We ran PBEsol+DMFT on cubic intermetallic ZrRuFeSn in F4̄3m and found that its largest lasting magnetic moment of any d shell in the paramagnetic regime is 0.170 μB, its largest instantaneous d-shell moment m_inst is 1.720 μB and its quasiparticle mass enhancement is 1.464. We ran DFT-HSE06 on tetragonal intermetallic SrZn₂MgGa in I4mm (remark: doubtful: it includes the strain energy of another functional's geometry) and found that its enthalpy of formation is -0.2 eV atom⁻¹. We ran DFT (LDA) on LaPtAu2 in I4/mmm and found that its enthalpy of formation is -0.7 eV atom⁻¹. When monoclinic Sr₂Pd₂Au₂SiGe₃ in C2 is calculated with PET-OMat-S (machine-learned potential), the bulk modulus K is 72 GPa. We ran PET-OMat-S (machine-learned potential) on trigonal intermetallic Y₂ErAuZn₂ in P3̄m1 and found that its enthalpy of formation is -0.5 eV atom⁻¹. When MgIr3 in Imm2 (-1.5% biaxial strain in the (001) plane) is calculated with DFT (LDA), the DOS near EF (about ±0.2 eV) is 0.443 states/eV per atom, the mean Fermi speed is 5.866 10⁵ m/s, the energy relative to the unstrained structure is 11.03 meV atom⁻¹ and the half-trace of the in-plane stress tensor (compression negative) is -8.649 GPa. We ran SCAN+rVV10 on orthorhombic tungsten carbide W₄C₃ in Cmmm and found that its average volume per atom is 11 Å³ per atom. We ran DFT-HSE06 on Hf2TiS3 in P-62c and found that its average volume per atom is 16 Å³ per atom. We ran PET-OMAD-S (machine-learned potential) on rhombohedral ordered InAs₀.₇₅Sb₀.₂₅ in R3m (under biaxial strain of -0.5% in the (0001) plane) and found that its energy relative to the unstrained structure is 0.474 meV atom⁻¹ and its half-trace of the in-plane stress tensor (compression negative) is -0.505 GPa. When SnCdTe2 in P3m1 is calculated with DFT-HSE06, the theoretical band gap Eg is 0.4 eV. When orthorhombic zirconium molybdenum silicide ZrMo₂Si₆ in C222 is calculated with DFT-PBEsol, the average volume per atom is 14 Å³ per atom. When orthorhombic cesium oxide CsO in Cmce (uniaxial [010] strain of +2.25%) is calculated with DFT-r2SCAN, the average volume per atom is 27 Å³ per atom. Experiment gives unstrained CsO (Immm) a volume of 26.11 Å³/atom (diffraction). When tetragonal titanium aluminum silicide Ti₂AlSi in P4/mmm is calculated with DFT-r2SCAN, the volumetric mass density is 4.179 g/cm^3, the average nearest-neighbor distance is 2.753 Å, the unit cell dimension a is 3.894 Å, the unit-cell parameter c is 3.952 Å and the average of the 12 shortest interatomic distances from the Si site is 2.767 Å. We ran DD-RSH-CAM on rhombohedral ordered In₀.₄Al₀.₆N in R3m (under biaxial strain of +2% in the (0001) plane) and found that its theoretical direct band gap is 2.523 eV. We ran DFT-HSE06 on orthorhombic intermetallic W₂Mo in Cmmm and found that its average volume per atom is 16 Å³ per atom. When rhombohedral Hf₃CN in R3m is calculated with DFT-PBEsol, the bulk modulus K is 194 GPa. When monoclinic K₃MgCoBiO₆ in C2 is calculated with DFT-HSE06, the theoretical band gap Eg is 2.4 eV. When monoclinic cesium rubidium lithium phosphide Cs₃RbLi₂P₂ in Pm is calculated with DFT-r2SCAN (remark: doubtful), the hole effective mass mh* harmonically averaged over directions is 1.760 mₑ. When monoclinic BaSiP₂O₈ in C2/m is calculated with DFT-HSE06, the theoretical direct band gap is 7.462 eV. When Lu2BiSbO8 in C2 is calculated with DFT-PBEsol, the me* is 0.32 mₑ. We ran DFT-r2SCAN on CuBO2 in I-42d and found that its theoretical direct band gap is 1.276 eV. When orthorhombic La₂SeO₅ in Aem2 (8 GPa) is calculated with DFT-r2SCAN (remark: without LO-TO splitting), the highest-frequency Γ mode without LO–TO splitting is 844 1/cm. We ran DFT (LDA) on tetragonal ordered Mo₀.₇₅W₀.₂₅S₃ in P4 (remark: doubtful: it includes the strain energy of another functional's geometry) and found that its alloy formation enthalpy from the P4/ncc parent compounds WS₃ and MoS₃ is -0.150 meV atom⁻¹. We ran TASK on tetragonal scandium titanium zinc carbide Sc₂TiZnC in P4/mmm and found that its DOS near EF (about ±0.2 eV) is 0.573 states/eV per atom. We ran DFT-HSE06 on ZrTiPd in P4/mmm and found that its theoretical band gap Eg is 0.0 eV. When orthorhombic Zr₃TiN₄O₂ in Amm2 is calculated with DFT-r2SCAN (remark: doubtful), the hole effective mass mh* harmonically averaged over directions is 0.586 mₑ. When PtS in P42/mmc (+1% uniaxial strain along [100]) is calculated with rVV10, the average volume per atom is 20 Å³ per atom. As measured, unstrained PtS (P42/mmc) has a volume of 18.36 Å³/atom (diffraction). When Cr4PdGaS8 in F-43m is calculated with DFT-r2SCAN, the theoretical band gap Eg is 0.0 eV. We ran DFT-PBEsol on AuPbAsO4 in P-1 and found that its lowest zone-center optical phonon frequency (negative if imaginary) is 39.22 1/cm, its mean clamped-ion dielectric constant is 5.154 and its direction-averaged n(0) is 2.270. When monoclinic NaLiCa₂AsP in Pm (m/n superlattice, m = 2, n = 2) is calculated with r2SCAN+D3(BJ), the enthalpy of formation is -1.1 eV atom⁻¹. When PtCu in P4mm is calculated with DFT-r2SCAN, the 300 K lattice-scattering resistivity in the basal plane is 5.267 μΩ-cm, the c-axis resistivity due to electron-phonon scattering at 300 K is 8.332 μΩ-cm, the electron-phonon coupling strength λ is 0.221 and the electron MFP at 300 K is 16.05 nm. We ran PET-OMat-S (machine-learned potential) on rhombohedral lanthanum titanium oxide La₄Ti₃O₁₂ in R3̄ and found that its average volume per atom is 13 Å³ per atom. When La4Ti3O12 (R-3) is measured, the volume is 12.33 Å³/atom (diffraction).